double perovskite Cs2NaScCl6 in Fm-3m | PBEsol+U+D3(BJ) (remark: doubtful) | hole effective mass (harmonic mean over directions) 1.531 mₑ
Se3 Ti2 in R-3m, uniaxial strain ∥ [11-20]: +2% | optB88-vdW | mean atomic volume 21.2 A^3/atom
LaRhZn in P-62m | optB88-vdW (remark: doubtful: it includes the strain energy of another functional's geometry) | formation energy from the elements -0.71 eV/atom
CdTiSi2O7 in C2 | hybrid DFT (HSE06) | theoretical lowest direct band-gap energy E_dir 4.686 eV | hole effective mass (harmonic mean over directions) 2.220 mₑ | median of the optical transition energies 10.59 eV
Ir2 Ni1 in Cmcm | hybrid DFT (HSE06) | mean atomic volume 12.9 A^3/atom
BaRhBiO6 in P-31m | BEEF-vdW | N(E) within ~0.4 eV of EF 0.333 states/eV per atom
M'-LuTaO4 in P2/c | GAM (remark: doubtful: it relaxed to a cell whose proportions differ from the given one's by over 8%) | theoretical band-gap energy 4.47 eV
Co1 Cu4 Sr1 in P-6m2 | PET-OMat-S (machine-learned potential) | Voigt–Reuss–Hill shear modulus 41.89 GPa | VRH-averaged elastic modulus E 109.2 GPa | elastic stiffness c11 129.0 GPa | elastic stiffness c12 63.48 GPa | elastic stiffness c13 69.98 GPa | elastic stiffness c33 179.3 GPa
ordered Sc0.6In0.2Al0.2N in R3m, at a pressure of 6 GPa | MS2 | mean atomic volume 10.8 A^3/atom
C4 Nb1 W2 Zr1 in P2/m, with the lattice vectors of HfZrW2C4 | hybrid DFT (HSE06) | theoretical band-gap energy 0.00 eV
Pb3 Pt2 Se3 Te2 in R-3m | r²SCAN-L (remark: doubtful: it includes the strain energy of another functional's geometry) | formation energy from the elements -0.24 eV/atom
B8 MgTe, biaxially strained by +4.5% in the (0001) plane | DFT (LDA) | mean atomic volume 27.2 A^3/atom; vs expt.: unstrained MgTe (P63mc): volume = 32.42 Å³/atom (diffraction)
Pt4 Si4 Ti1 Zr2 in Immm, uniaxial strain ∥ [010]: -2.4% | DFT-PBEsol | N(E) within ~0.4 eV of EF 0.388 states/eV per atom | energy difference ΔE with respect to the unstrained lattice 7.005 meV per atom | uniaxial tensile stress (negative in compression) -5.942 GPa
Ga1 O3 Y1 in Pm-3m | hybrid DFT (HSE06) | theoretical band-gap energy 4.29 eV
PdF2-type NiF2, magnetic configuration: parallel | OFR2 | total magnetic moment per atom 0.67 Bohr magnetons per atom
Ga2 Se1 Te2 in Imm2, +2.25% axial strain along [100] at fixed cross-section | hybrid DFT (HSE06) (remark: doubtful) | hole effective mass (harmonic mean over directions) 0.460 mₑ
F1 H4 Na5 in R-3m | PET-MAD-S 1.6 (machine-learned potential) | mean atomic volume 13.2 A^3/atom
Fe5 Pb1 in Cmmm | PBEsol+DMFT | maximum PM-phase persistent d-shell moment 2.376 Bohr magnetons | largest instantaneous d-electron local moment 2.652 Bohr magnetons
Sc4CdCu2Zn in R-3m | DFT (r2SCAN) | N(E) within ~0.2 eV of EF 0.713 states/eV per atom | Voigt–Reuss–Hill shear modulus 40.79 GPa | VRH-averaged elastic modulus E 105.5 GPa | elastic stiffness c11 150.2 GPa | elastic stiffness c12 59.17 GPa | elastic stiffness c13 47.42 GPa
Y4Hf3Si3O18 in Cm | hybrid DFT (HSE06) | theoretical band-gap energy 5.49 eV
In1 N1 | DFT (r2SCAN) | mean atomic volume 15.6 A^3/atom; vs expt.: volume = 15.39 Å³/atom (diffraction)
Ga3 Ir5 in Cmmm | DFT (r2SCAN) | mean atomic volume 14.2 A^3/atom
Au12 Cu1 Zn3 in Im-3m, biaxially strained by -2.4% in the (001) plane | DFT (r2SCAN) (remark: doubtful: the k-mesh, or the interpolation on it, may be too coarse) | N(E) within ~0.4 eV of EF 0.295 states/eV per atom
Ir6 Ti1 V1 in P-6m2, at a pressure of 10 GPa | hybrid DFT (HSE06) | N(E) within ~0.2 eV of EF 0.326 states/eV per atom